DFT results

When orthorhombic Zr$_4$V$_4$Al$_3$Ga (Amm2) is calculated with HSE12+SOC, the density of states within about 0.4 eV of the Fermi energy is 0.620 states/eV per atom. We ran SCAN on monoclinic TiMoS$_4$ (Pm) and found that its density of states within about 0.4 eV of the Fermi energy is 0.544 states/eV per atom. We ran DFT-PBEsol on Ni5AuSn6 (R-3) (at 8 GPa) and found that its density of states within about 0.4 eV of the Fermi energy is 0.442 states/eV per atom. We ran DFT (LDA) on cubic Pt$_4$AlGa$_3$Ge$_4$ (P$\bar{4}$3m) and found that its density of states within about 0.4 eV of the Fermi energy is 0.316 states/eV per atom. We ran hybrid DFT (HSE06) on CaSc2In3 (P2/m) and found that its density of states within about 0.4 eV of the Fermi energy is 0.591 states/eV per atom and its maximum phonon frequency at Γ (simulation cell) is 232.2 cm-1. When trigonal CrHfAs$_2$ (P$\bar{3}$m1) (ε$_{biax}$ = +2% in the (0001) plane) is calculated with r²SCAN+SOC, the density of states within about 0.4 eV of the Fermi energy is 0.457 states/eV per atom, the maximum spin magnetic moment on a single atom is 3.282 μB and the largest magnitude of the atomic orbital moment μ$_L$ is 0.017 μB. We ran DFT-PBEsol on tetragonal Ti$_4$Si$_3$GeTe$_4$ (I$\bar{4}$2m) and found that its density of states within about 0.4 eV of the Fermi energy is 0.337 states/eV per atom, its G$_{VRH}$ is 58.78 GPa, its aggregate Young's modulus Y (VRH) is 141.0 GPa, its maximum phonon frequency at Γ (simulation cell) is 369.4 cm-1, its alloy formation enthalpy from the P4/nmm parent compounds TiGeTe and TiSiTe is 4.455 meV atom⁻¹ and its Hill-averaged Poisson ratio is 0.200. We ran DFT (r2SCAN) on Mn2FeCoAs8 (C2/m) (remark: doubtful: it relaxed to a cell whose proportions differ from the given one's by over 8%) and found that its density of states within about 0.4 eV of the Fermi energy is 0.316 states/eV per atom, its spin polarization around the Fermi energy is -33.90 %, its maximum phonon frequency at Γ (simulation cell) is 298.9 cm-1 and its maximum spin magnetic moment on a single atom is 2.934 μB. When tetragonal Sc$_6$IrRu$_3$Tl$_2$ (I4mm) is calculated with DFT-PBEsol, the density of states within about 0.4 eV of the Fermi energy is 0.415 states/eV per atom, the G$_{VRH}$ is 56.48 GPa, the aggregate Young's modulus Y (VRH) is 145.7 GPa, the maximum phonon frequency at Γ (simulation cell) is 321.1 cm-1, the alloy formation enthalpy from the P4/mmm parent compounds Sc$_3$Ru$_2$Tl and Sc$_3$Ir$_2$Tl is -13.07 meV atom⁻¹ and the Hill-averaged Poisson ratio is 0.289. Experiment gives unstrained MnN (theta-MnN, tetragonally distorted NaCl type, I4/mmm) an ordered moment of 3.3 μB (for Mn, 300 K, neutron powder diffraction). We ran WC on θ-MnN ((001) biaxial strain, ε$_∥$ = +2.4%, ε$_⊥$ = 0) and found that its density of states within about 0.4 eV of the Fermi energy is 0.418 states/eV per atom and its maximum spin magnetic moment on a single atom is 3.184 μB. We ran DFT (r2SCAN) on orthorhombic BaZn$_2$Bi$_2$ (Fmmm) and found that its density of states within about 0.4 eV of the Fermi energy is 0.252 states/eV per atom. We ran MVS on HfTi2Fe6Sn3 (Immm) and found that its density of states within about 0.4 eV of the Fermi energy is 0.490 states/eV per atom. When AuCd-type NbPt is calculated with DFT (LDA), the density of states within about 0.4 eV of the Fermi energy is 0.827 states/eV per atom. When monoclinic Sc$_2$ZrPdPt$_2$ (C2/c) ((001) biaxial strain, ε$_∥$ = +2%, ε$_⊥$ = 0) is calculated with MS-PBEl, the density of states within about 0.4 eV of the Fermi energy is 0.509 states/eV per atom. We ran DFT (r2SCAN) on hexagonal Ta$_3$AlC$_2$ (P6$_3$/mmc) (uniaxially strained by +1.5% along [1$\bar{1}$00]) and found that its density of states within about 0.4 eV of the Fermi energy is 0.187 states/eV per atom, its elastic strain energy is 3.639 meV atom⁻¹ and its uniaxial normal stress (compression negative) is 5.882 GPa. When CdI2-type ZrTe$_2$ is calculated with DFT (LDA), the density of states within about 0.4 eV of the Fermi energy is 0.315 states/eV per atom.